DFT results

According to DFT (LDA), Pb2SSe (P4/mmm, #123) (remark: doubtful: it includes the strain energy of another functional's geometry) has a formation energy of -0.54 eV per atom. According to PBEsol+DMFT, CrRbSe4Sn (P1, #1) has a theoretical band gap of 0.72 eV. At the HSE06+D3(BJ) level, C16H6S6 (C2/c, #15) (at 3 GPa) shows a theoretical band gap of 1.80 eV. According to PET-OMat-S (machine-learned potential), Fe5Ir (Cmmm, #65) has a formation energy of -0.03 eV per atom. At the DFT (PBEsol) level, O8SrTiV2 (P-3m1, #164) shows a formation energy of -2.80 eV per atom. According to r²SCAN+rVV10, MoSe2 (C2/m) (+2.25% biaxial strain in the (100) plane, other dimensions held) has a mean distance to the nearest neighbour of 2.550 Å, a shortest distance from Mo to its first shell of neighbours of 2.512 Å and a longest distance from Mo to its first shell of neighbours of 2.851 Å. At the DFT (PBEsol) level, RhSe2Tl (R-3m, #166) (on the lattice of KRhSe2) shows a density of states within about 0.2 eV of the Fermi level of 0.451 states/eV per atom, a mean Fermi velocity of 3.700 10⁵ m/s, a shear modulus (Hill average) of 21.06 GPa, a Young's modulus (Hill average) of 56.13 GPa, an elastic constant C11 of 111.3 GPa and an elastic constant C12 of 41.15 GPa. According to HSE06+D3(BJ), InSSn (R-3m, #166) (remark: doubtful: it includes the strain energy of another functional's geometry) has a formation energy of -0.34 eV per atom. At the r²SCAN+D3(BJ) level, C6H4N2Se (P21/c, #14) shows a theoretical smallest direct gap of 3.529 eV. According to DFT (r2SCAN), BaO3Sn2 (C2/c, #15) (at 1 GPa) has a theoretical band gap of 1.34 eV. According to DFT (r2SCAN), CsSnBr3 (P4/mbm) has a density of 4.154 g/cm³, a mean distance to the nearest neighbour of 3.105 Å, a lattice constant a of 8.157 Å, a lattice constant c of 5.904 Å and a mean distance from the Sn site to its 6 nearest neighbours of 2.938 Å. In the lab, it shows a = 8.179, c = 5.819 Å (270 K, synchrotron X-ray powder diffraction). At the HSE06+D3(BJ) level, As5S3SbSe6 (Cm, #8) (+3% uniaxial strain along [100], other dimensions held) shows a theoretical smallest direct gap of 1.040 eV. According to DFT (r2SCAN), Y2Si2O7 (P21/m) (+2% biaxial strain in the (001) plane) (remark: doubtful) has a hole mass (harmonic mean over directions) of 4.408 m_e. According to hybrid DFT (HSE06), Li2MgBr4 (Cmmm) has a volume of 23.8 Å³ per atom. According to DFT (LDA), Co6GeNi (P-6m2, #187) has an orbital moment of the most magnetic element of 0.066 μB, a Poisson's ratio (Hill average) of 0.331, a longitudinal speed of sound in a polycrystal of 6.238 km/s, a transverse speed of sound in a polycrystal of 3.134 km/s and an elastic Debye temperature of 480.8 K. According to TASK, F6MgMo (Fm-3m, #225) has a theoretical band gap of 0.00 eV. At the DFT (PBEsol) level, HfN2Zr (P-6m2, #187) (started as P-6m2) shows a formation energy of -1.93 eV per atom. At the hybrid DFT (HSE06) level, ZnAl2O4 (zinc aluminate) (Cmcm, #63) shows an onset of strong absorption (10 per μm) of 6.969 eV, a reflectance at 589 nm of 7.936 %, a refractive index at 589 nm of 1.784, an extinction coefficient at 589 nm of 0.000, a refractive index at 193 nm of 2.045 and an extinction coefficient at 193 nm of 0.076. As measured, ZnAl2O4 (phase not stated) has a refractive index of 1.805 (at 589 nm). According to DFT (PBEsol), SnTe4Y2 (P-1, #2) (C2/m order) has a volume of 34.2 Å³ per atom. According to SevenNet-0 (machine-learned potential), FeIr4Ru (Pmmm, #47) has a lowest optical phonon at the zone centre (negative if imaginary) of 48.69 cm⁻¹. At the r²SCANh level, Na2Rb2SeTe (Imma, #74) shows a theoretical band gap of 2.80 eV. At the DFT (r2SCAN) level, HfN6Y5 (C2/m, #12) (at 5 GPa) shows a longest distance from N to its first shell of neighbours of 2.499 Å and a change in volume of -2.521 %. At the DFT (PBEsol) level, LiErS2 (R-3m) shows a magnetic moment of 0.74 μB per atom. According to N12, In6K (Pm-3m, #221) has a formation energy of 0.31 eV per atom. According to r²SCAN+rVV10, CdF6Mo (R-3, #148) (-1.6% biaxial strain in the (0001) plane) has a magnetic moment of 0.25 μB per atom. At the DFT (r2SCAN) level, CoRu3Sc2 (R-3m, #166) (+2% uniaxial strain along [0001]) shows a magnetic moment of 0.15 μB per atom. According to WC, AgBC4N4 (silver tetracyanoborate) (P-43m, #215) has a volume of 18.6 Å³ per atom. According to DFT (PBEsol), Mo2Ir3Co3 (Pm) (+1.5% uniaxial strain along [100]) has a density of states within about 0.2 eV of the Fermi level of 0.822 states/eV per atom, a spin polarisation near the Fermi level of 6.75 %, a largest spin moment on one atom of 0.590 μB, an energy relative to the unstrained cell of 3.644 meV/atom and a uniaxial stress, positive in tension of 6.047 GPa. At the SevenNet-l3i5 (machine-learned potential) level, Al2B2Cu2Ni (Cmmm, #65) shows a formation energy of -0.13 eV per atom. At the DFT (r2SCAN) level, Be2Zn3S5 (R3m) (at 2.5 GPa) shows a lattice constant a of 3.630 Å, a lattice constant c of 44.80 Å, a density of 3.649 g/cm³, a mean distance to the nearest neighbour of 2.187 Å, a shortest distance from Zn to its first shell of neighbours of 2.270 Å and a longest distance from Zn to its first shell of neighbours of 2.300 Å. At the mTASK level, AsBCaO5 (P3121, #152) (on the lattice of CaBPO5) shows a theoretical smallest direct gap of 5.388 eV. According to DFT (PBEsol), B2S3 (boron sulfide) (P3121, #152) has a formation energy of -0.30 eV per atom. When B2S3 (monoclinic, P21/c) is measured, the formation enthalpy is -252.3 kJ/mol (298 K).